evGW0@r2SCAN gives Cd2Mg2SeTe3 (R3m) a calculated minimum direct band gap of 2.305 eV. rVV10 gives CaRu2GeAs (I4mm) a DOS within ~0.2 eV of EF of 0.578 states/eV per atom. GGA-PBEsol gives Sc3GaAlN5 (R3m) (+3% uniaxial strain along [0001]) an εs of 12.4. LDA (VWN) gives YPt2In (Fm-3m) a DOS within ~0.2 eV of EF of 0.450 states/eV per atom and an average band velocity magnitude at EF of 8.353 10⁵ m/s. MS0 predicts that CaMgAgGa (F-43m) has a DOS within ~0.2 eV of EF of 0.453 states/eV per atom and an average band velocity magnitude at EF of 8.149 10⁵ m/s. N12 predicts that Ca2CuAuZn4Sn2 (Amm2) (remark: doubtful: it relaxed to a cell whose proportions differ from the given one's by over 8%) has a heat of formation of -0.26 eV/atom. GGA-PBEsol predicts that Cu2HgO3 (R-3m) has a K0 of 153 GPa. GGA-PBEsol gives SnSTe (F-43m) (remark: without LO-TO splitting) a highest optical phonon frequency at Γ of 290 cm^-1. GGA-PBEsol predicts that Ti4SiSn (C2/m) (on the lattice of Ti4AlSn) has an electrical resistivity at 300 K of 50.6 micro-ohm cm. Measurements on ZnO (P63mc) find a volume of 11.90 Å³/atom (293 K, diffraction). r2SCAN+D3(BJ)-ATM gives ZnO (P42/mnm) a cell volume per atom of 12.3 Å3/atom. LDA predicts that InBiS3 (C2/m) (remark: without LO-TO splitting) has a highest optical phonon frequency at Γ of 300 cm^-1. GGA-PBEsol predicts that HfNi5 (Cmmm) (+3% biaxial strain in the (100) plane, other dimensions held) (remark: without LO-TO splitting) has a highest optical phonon frequency at Γ of 236 cm^-1.